{"formula": "HfCoSi2", "sg": "Pmma", "xc": "PBE", "mass per unit volume [g/cm3]": 8.141, "mean nearest-neighbour (NN) spacing [angstrom]": 2.439, "a [angstrom]": 7.231, "b [angstrom]": 3.477, "cell parameter along the c axis [angstrom]": 4.764, "mean bond length between the Co site and its 6 nearest neighbours [angstrom]": 2.454}
{"formula": "trigonal B₃NP₂", "sg": "P3m1", "xc": "PET-OMAD-S (machine-learned potential)", "modulus of rigidity (Hill average) [GPa]": 144.4, "E_VRH [GPa]": 348.6, "elastic stiffness constant C11 [GPa]": 358.6, "elastic stiffness constant C12 [GPa]": 127.7, "elastic stiffness constant C13 [GPa]": 62.95, "elastic stiffness constant C33 [GPa]": 576.0}
{"formula": "trigonal HfSnS₂Se₂", "sg": "P3m1", "xc": "rVV10", "lowest zone-centre optic mode frequency (negative when imaginary) [cm-1]": 19.23}
{"formula": "monoclinic Ga₆SeS₅", "sg": "Cm", "case": "ε_biax = +2% in the (100) plane", "xc": "PBE+D3(BJ)", "a [angstrom]": 15.67, "b [angstrom]": 3.719, "cell parameter along the c axis [angstrom]": 11.67, "mass per unit volume [g/cm3]": 3.988, "mean nearest-neighbour (NN) spacing [angstrom]": 2.373, "shortest center-to-vertex distance in the Ga coordination polyhedron [angstrom]": 2.352}
{"formula": "monoclinic Mg₂GeSiN₄", "sg": "Pc", "case": "-2% uniaxial strain parallel to [100]", "xc": "HSE06@PBE", "theoretical direct band gap [eV]": 5.127}
{"formula": "CuPt-type In₀.₅Ga₀.₅As", "xc": "r2SCAN", "cell volume per atom [Å3/atom]": 25.6}
{"formula": "trigonal CuGaSeTe", "sg": "P3m1", "xc": "PET-MAD-S 1.6 (machine-learned potential)", "lowest zone-centre optic mode frequency (negative when imaginary) [cm-1]": 46.76}
{"formula": "Ba₂SnGeTe₄", "case": "sheet", "xc": "PBE", "effective mass of electrons [m₀]": 0.31}
{"formula": "tetragonal BaCaCd₂O₄", "sg": "P4/mmm", "xc": "MACE-MPA-0 (machine-learned potential)", "elastic stiffness constant C11 [GPa]": 192.6, "elastic stiffness constant C12 [GPa]": 114.8, "elastic stiffness constant C13 [GPa]": 6.01, "elastic stiffness constant C33 [GPa]": 124.1, "elastic stiffness constant C44 [GPa]": -12.46}
{"formula": "rhombohedral CaIn₂ZrO₆", "sg": "R32", "xc": "PBE", "orientationally averaged effective hole mass (harmonic average) [m₀]": 1.593}
{"formula": "tetragonal WFe₂Al", "sg": "I4/mmm", "xc": "PBE", "mass per unit volume [g/cm3]": 10.52, "mean nearest-neighbour (NN) spacing [angstrom]": 2.548, "a [angstrom]": 4.205, "cell parameter along the c axis [angstrom]": 5.757, "mean bond length between the W site and its 8 nearest neighbours [angstrom]": 2.548}
{"formula": "sudburyite (PdSb)", "sg": "P6₃/mmc", "case": "external pressure of 2 GPa", "xc": "PBE", "cell volume per atom [Å3/atom]": 21.1, "lab value": "PdSb (P63/mmc) at ambient pressure: volume 20.10 Å³/atom (diffraction)"}
{"formula": "orthorhombic ordered Ni₂Ge₀.₂₅Si₀.₇₅", "sg": "Imm2", "case": "external pressure of 8 GPa", "xc": "PBEsol", "a [angstrom]": 3.857, "b [angstrom]": 9.745, "cell parameter along the c axis [angstrom]": 6.686, "mass per unit volume [g/cm3]": 8.280, "mean nearest-neighbour (NN) spacing [angstrom]": 2.286, "shortest center-to-vertex distance in the Ni coordination polyhedron [angstrom]": 2.199}
{"formula": "tetragonal BaAl₂TiO₆", "sg": "P4/mmm", "xc": "PBEsol", "ΔHf [eV atom⁻¹]": -2.70}
{"formula": "monoclinic LiCo₂C₂O₇", "sg": "Cc", "xc": "PBE+U", "magnetic moment [μ_B/atom]": 0.08}
{"formula": "V2S3Se", "case": "sheet, +1% biaxial strain in its plane", "xc": "HSEsol", "magnetic moment [μ_B/atom]": 0.33}
{"formula": "rhombohedral GaAlO₃", "sg": "R3", "xc": "PBEsol", "mass per unit volume [g/cm3]": 5.039, "mean nearest-neighbour (NN) spacing [angstrom]": 1.881, "a [angstrom]": 4.947, "cell parameter along the c axis [angstrom]": 13.50}
{"formula": "MoAl", "sg": "Cmmm", "case": "+3% uniaxial strain along [100]", "xc": "r2SCAN", "lowest zone-centre optic mode frequency (negative when imaginary) [cm-1]": 116.6}
{"formula": "TaS2", "case": "sheet", "xc": "PBEsol", "theoretical band gap Eg [eV]": 0.00}
{"formula": "rhombohedral V₂CoIrSi₈", "sg": "R3m", "xc": "PBEsol", "cell volume per atom [Å3/atom]": 14.3}
{"formula": "cubic Mg₃Y₂As₄", "sg": "P4̄3m", "case": "ε_biax = -0.75% in the (001) plane", "xc": "LDA", "effective mass of electrons [m₀]": 0.40}
{"formula": "monoclinic ScGaO₃", "sg": "Cm", "xc": "MACE-MPA-0 (machine-learned potential)", "cell volume per atom [Å3/atom]": 12.1}
{"formula": "monoclinic ordered Ge₀.₅Si₂.₅N₄", "sg": "Pm", "case": "ε_biax = -2% in the (001) plane", "xc": "PBEsol", "cell volume per atom [Å3/atom]": 10.5}
{"formula": "monoclinic ordered Zr₀.₂₅Ti₀.₇₅Si", "sg": "Pm", "xc": "PBEsol", "mean density of states in a window of roughly ±0.2 eV centred on EF [states/eV per atom]": 0.312}
{"formula": "Ge₂MoCrS₆", "case": "sheet", "xc": "PBEsol", "remark": "not the ground state", "mean density of states in a window of roughly ±0.2 eV centred on EF [states/eV per atom]": 0.392, "near-EF spin polarization [%]": 51.75, "maximum atom-resolved spin moment [Bohr magnetons]": 2.611}
{"formula": "rhombohedral LiCoOSe", "sg": "R3m", "case": "external pressure of 6 GPa", "xc": "PBEsol", "cell volume per atom [Å3/atom]": 11.3}
{"formula": "Zr2S3Se", "sg": "P3m1", "xc": "vdW-DF-cx", "ΔHf [eV atom⁻¹]": -1.44}
{"formula": "trigonal Si₄C₃Ge", "sg": "P3m1", "xc": "LDA", "remark": "doubtful: it includes the strain energy of another functional's geometry", "ΔHf [eV atom⁻¹]": 0.04}
{"formula": "orthorhombic Zn₃STe₂", "sg": "C222", "case": "ε_biax = -2.4% in the (001) plane", "xc": "MACE-MPA-0 (machine-learned potential)", "cell volume per atom [Å3/atom]": 25.8}
{"formula": "BiVSe4", "sg": "P-6m2", "case": "+4.5% shear strain between [11-20] and [0001]", "xc": "LDA", "magnetic moment [μ_B/atom]": 0.15}
{"formula": "InScGaAlO6", "sg": "R3", "case": "+1.5% uniaxial strain along [0001], other dimensions held", "xc": "AM05", "theoretical band gap Eg [eV]": 2.96}
{"formula": "In3Al3PAs5", "sg": "Cm", "case": "-3% uniaxial strain along [001]", "xc": "PBEsol", "orientationally averaged effective hole mass (harmonic average) [m₀]": 0.141, "strain energy per atom [meV/atom]": 6.624, "longitudinal stress in uniaxial tension (+) or compression (−) [GPa]": -2.849}